{"formula": "rhombohedral CoRu (112̄0) surface", "sg": "R3̄m", "case": "7.7-Å-thick slab", "xc": "DFT (r2SCAN)", "computed E_gap [eV]": 0.00}
{"formula": "TaTiRu2", "sg": "P4/mmm", "case": "(110) surface, 4.4 Å film", "xc": "DFT-PBE", "computed E_gap [eV]": 0.00}
{"formula": "monoclinic Sn₂Sb₂SeTe₄", "sg": "Cm", "xc": "DFT-PBE", "remark": "doubtful: the gap is so narrow that the bands may be crossed or inverted", "computed E_gap [eV]": 0.03}
{"formula": "rhombohedral CsRbH₂ (112̄0) surface", "sg": "R3̄m", "case": "8.8-Å-thick slab", "xc": "HSE06@PBE", "computed E_gap [eV]": 2.99}
{"formula": "SrGeTeS6", "sg": "P312", "case": "(11-20) surface, 6.3 Å film", "xc": "HSEsol", "remark": "doubtful: the cells may differ in a second way, such as a distortion that only some of them made, so their differences needn't come from the stated change", "computed E_gap [eV]": 2.65}
{"formula": "Ta3MoCo2", "sg": "Fmm2", "case": "(110) surface, 4.2 Å film", "xc": "DFT (r2SCAN)", "computed E_gap [eV]": 0.00}
{"formula": "monoclinic Ag₂CuSn (0 1 0) surface", "sg": "P2₁/m", "case": "4.6-Å-thick slab", "xc": "RPBE", "computed E_gap [eV]": 0.00}
{"formula": "tetragonal Ba₂SrCaTi₄O₁₂", "sg": "I4/mmm", "xc": "DFT (r2SCAN)", "computed E_gap [eV]": 2.24}
{"formula": "Al2O3", "sg": "Pnnm", "case": "(010) surface, 14.6 Å film", "xc": "DFT (r2SCAN)", "computed E_gap [eV]": 3.77, "experiment": "bulk Al2O3 (phase not stated): band gap 9.0 eV (bulk)"}
{"formula": "α-PbO2-type GeO2", "sg": "Pbcn", "case": "(010) surface, 10.8 Å film", "xc": "PBE0@PBE", "computed E_gap [eV]": 3.64, "experiment": "bulk GeO2 (rutile, P42/mnm): band gap 4.6 eV (single crystal, spectroscopic ellipsometry)"}
{"formula": "orthorhombic magnesium silicon arsenide (MgSiAs₂)", "sg": "Pna2₁", "case": "(0 1 0) facet, 12.6-Å-thick slab", "xc": "HSE06@PBE", "remark": "doubtful: the step to a band edge, which was taken from another method's bands, may not hold here", "computed E_gap [eV]": 1.98, "experiment": "bulk MgSiAs2 (I-42d): band gap 1.83 eV"}
{"formula": "rhombohedral As₃P (101̄1) surface", "sg": "R3̄m", "case": "5.4-Å-thick slab", "xc": "SCAN", "remark": "doubtful: the gap is so narrow that the bands may be crossed or inverted", "computed E_gap [eV]": 0.11}
{"formula": "NiCu5", "sg": "C2/m", "case": "(100) surface, 6.1 Å film", "xc": "DFT (r2SCAN)", "computed E_gap [eV]": 0.00}
{"formula": "trigonal AlBN₂ (112̄0) surface", "sg": "P3m1", "case": "4.3-Å-thick slab", "xc": "PBE0@PBE", "computed E_gap [eV]": 3.92}
{"formula": "cubic GaB₃P₄", "sg": "P4̄3m", "xc": "GW (G0W0@PBEsol)", "computed E_gap [eV]": 1.00}
{"formula": "orthorhombic GaAlAsSb", "sg": "Pmm2", "xc": "HSE06@PBE", "computed E_gap [eV]": 0.64}
{"formula": "tetragonal Ge₄SnSiN₈", "sg": "I4̄", "xc": "HSE06@PBE", "computed E_gap [eV]": 2.74}
{"formula": "wurtzite CuCl", "sg": "P63mc", "case": "(11-20) surface, 7.4 Å film", "xc": "hybrid DFT (HSE06)", "computed E_gap [eV]": 3.02, "experiment": "bulk CuCl (F-43m): band gap 3.35 eV (298 K, direct)"}
{"formula": "tetragonal TiWCu₂", "sg": "P4mm", "xc": "DFT-PBEsol", "computed E_gap [eV]": 0.00}
{"formula": "monoclinic Al₃InN₄ (0 1 0) surface", "sg": "Cm", "case": "8.0-Å-thick slab", "xc": "hybrid DFT (HSE06)", "computed E_gap [eV]": 2.71}
{"formula": "InSe", "sg": "Pnnm", "xc": "PBE0@PBE", "computed E_gap [eV]": 2.08, "experiment": "InSe (γ): band gap 1.25 eV (direct, bulk)"}
{"formula": "GeSiCSn", "sg": "P3m1", "case": "(11-20) surface, 5.6 Å film", "xc": "PBE+D3", "computed E_gap [eV]": 0.00}
{"formula": "HgInGaSe4", "sg": "C2", "xc": "DFT (r2SCAN)", "computed E_gap [eV]": 1.21}
{"formula": "scheelite-type NaO₄I (0 0 1) surface", "sg": "I4₁/a", "case": "11.4-Å-thick slab", "xc": "HSEsol", "computed E_gap [eV]": 4.02}
{"formula": "MgNSe3", "sg": "R-3", "xc": "DFT (LDA)", "computed E_gap [eV]": 0.00}
{"formula": "monoclinic CsAlS₂", "sg": "C2/c", "xc": "PBE0@PBE", "computed E_gap [eV]": 5.24}
{"formula": "K6BiSbS8", "sg": "Cm", "xc": "PBE0", "computed E_gap [eV]": 2.99}
{"formula": "alpha-germanium monoselenide", "case": "2D slab, layer number N = 1", "xc": "DFT (LDA)", "computed E_gap [eV]": 0.81, "experiment": "GeSe (Pnma): band gap 1.26 eV (nanostructure, 4 layers, diffuse reflectance)"}
{"formula": "trigonal Cs₅RbCl₆", "sg": "P3̄m1", "xc": "DFT-PBEsol", "computed E_gap [eV]": 4.90}
{"formula": "rhombohedral Sn₂SeTe", "sg": "R3̄m", "xc": "DFT-PBEsol", "computed E_gap [eV]": 0.00}
{"formula": "hexagonal diamond silicon (112̄0) surface", "sg": "P6₃/mmc", "case": "H-terminated 5.7 Å slab", "xc": "HSE06@PBE", "computed E_gap [eV]": 2.89, "experiment": "bulk Si (4-layer polytype, P63/mmc): band gap 1.2 eV (optical transmission)"}
{"formula": "rutile-type silicon dioxide (1 1 0) surface", "case": "6.0-Å-thick slab", "xc": "DFT-PBE", "computed E_gap [eV]": 4.14, "experiment": "bulk SiO2 (P42/mnm): optical gap 8.75 eV (single crystal, 290 K, optical absorption threshold)"}